Computed values

r2SCAN+rVV10 predicts that MgIn2SnAs4 in I-42m has a magnetic moment per atom of 0.0 μB/atom.
DFT (r2SCAN) predicts that Mg₆HfN₂ (magnesium hafnium nitride) in P-3m1 has a magnetic moment per atom of 0.0 μB/atom.
DFT (r2SCAN) predicts that ScIn₂Ga₃O₉ (scandium indium gallium oxide) in P6₃cm has an elastic shear modulus of 81 GPa and a Young's modulus of elasticity of 212 GPa.
DFT (r2SCAN) predicts that Ca₇Si₁₆O₃₉ in R-3 has a magnetic moment per atom of 0.0 μB/atom.
DFT (r2SCAN) predicts that ZnAl₂As₂S in Cmc2₁ (temperature: 300) has a c-axis lattice thermal conductivity at 300 K from the Boltzmann transport equation with r2SCAN of 19.47 W/m-K.
DFT (r2SCAN) gives the (11-20) facet of AgScSe₂ (silver scandium selenide) in P3m1 a surface energy γ of 0.5 J/m².
phonons alone in PBEsol, at 300 K, with spin-orbit coupling predicts that intermetallic Ta₂NbRe₂ in I4/mmm has a phonon contribution to the electrical resistivity at 300 K, including spin-orbit effects of 5.10 micro-ohm cm and an electron MFP at 300 K, SOC included of 32.2 nm.
r2SCAN+rVV10 gives sodium metatantalate (NaTaO₃) in R3c a theoretical energy band gap of 3.4 eV. In experiments on NaTaO3 (perovskite, Pnma), the band gap is 4.0 eV (powder, diffuse reflectance).
Boltzmann equation in PET-OMat, on a structure that the potential relaxed and DFT didn't gives KCaCrO₄F in P2₁/c (temperature: 300) a MLIP-BTE ⟨κ_lat⟩ at 300 K of 0.77 W/m-K, a phonon thermal conductivity in the direction of highest conductivity at 300 K from Boltzmann transport calculations with an ML potential of 0.93 W/m-K, a smallest principal value of the MLIP-based BTE lattice thermal conductivity tensor at 300 K of 0.59 W/m-K, a κL anisotropy (max/min) at 300 K from the phonon BTE with an ML potential of 1.57, an average isotopically pure lattice thermal conductivity at 300 K (BTE, machine-learning potential) of 0.77 W/m-K and an average phonon linewidth as a percentage of frequency at 300 K from a BTE calculation with a machine learning potential (MLP) of 7.95 %.
r2SCAN+rVV10 predicts that Na₄Ba₃SrTi₄Ta₄O₂₄ in Cm has a ρ of 6.36 g cm⁻³, an energy relative to the most stable decomposition products of 24 meV/atom and a cohesive energy of the solid of 6.56 eV atom⁻¹.
DFT (r2SCAN) gives NaCa₂ScO₄ (sodium calcium scandium oxide) in Cmmm a magnetic moment per atom of 0.0 μB/atom.
DFT (r2SCAN) predicts that the (1 0 -1) facet of YAl₃O₆ (yttrium aluminum oxide) in C2/m has a surface energy γ of 1.3 J/m².
DFT (r2SCAN) predicts that K2AgAlSb2 in Ibam has a V/N of 30 A^3/atom.
hybrid DFT (HSE06) gives Ag₂PtO₃ (silver platinum oxide) in Cm a theoretical Eg^dir of 2.12 eV.
DFT (PBEsol) gives IrO2 in Pbcn a smallest principal value of the phonon-limited resistivity tensor at 300 K with spin-orbit coupling (SOC) of 35.16 micro-ohm cm, an anisotropy of the resistivity tensor (largest/smallest eigenvalue) with spin-orbit effects of 6.98, a phonon contribution to the resistivity at 77 K (Ziman formula, spin-orbit effects included) of 4.21 micro-ohm cm, a phonon-limited temperature coefficient of resistivity α (300 K, SOC included) of 0.499 % per K, a τ_Drude (300 K, SOC) of 22.9 fs and a Drude plasma frequency ωp from PBEsol with SOC of 1.81 eV.
DFT (r2SCAN) gives Ag₆Cd₃Sb₄Se₉S₃ in R3 a heat of formation of -0.3 eV atom⁻¹.
hybrid DFT (HSE06) gives PdSi64 in P-43m a theoretical energy band gap of 1.1 eV.
hybrid DFT (HSE06) predicts that CsLi₃Mg₃Bi₂Se₂ in I-4m2 has a theoretical Eg^dir of 1.52 eV.
r2SCAN+rVV10 gives Ge₃Te₂Cl₆ in P-3 a magnetic moment per atom of 0.0 μB/atom.
DFT (r2SCAN) predicts that BaC (barium carbide) in I4₁/amd has a maximum local magnetic moment of 0.08 μB, a net magnetization of 0.13 T and an abs(P(EF)) of 8 %.
DFT (r2SCAN) gives the (1 1 0) facet of intermetallic CuBe in P2₁3 a surface energy γ of 2.0 J/m².
DFT (r2SCAN) gives Li₂ZrAlB₈ (lithium zirconium aluminum boride) in P6/mmm a bulk modulus K of 128 GPa.
HSE06 with spin-orbit coupling where it matters, at 300 K predicts that MgSi₅C₅ in P3m1 has a hole density-of-states effective mass (HSE06) of 1.69 mₑ.
DFT (r2SCAN) gives the (10-10) facet of Hf₃CuBe₂Ge₃ (hafnium copper beryllium germanide) in P-62m a surface energy γ of 2.0 J/m².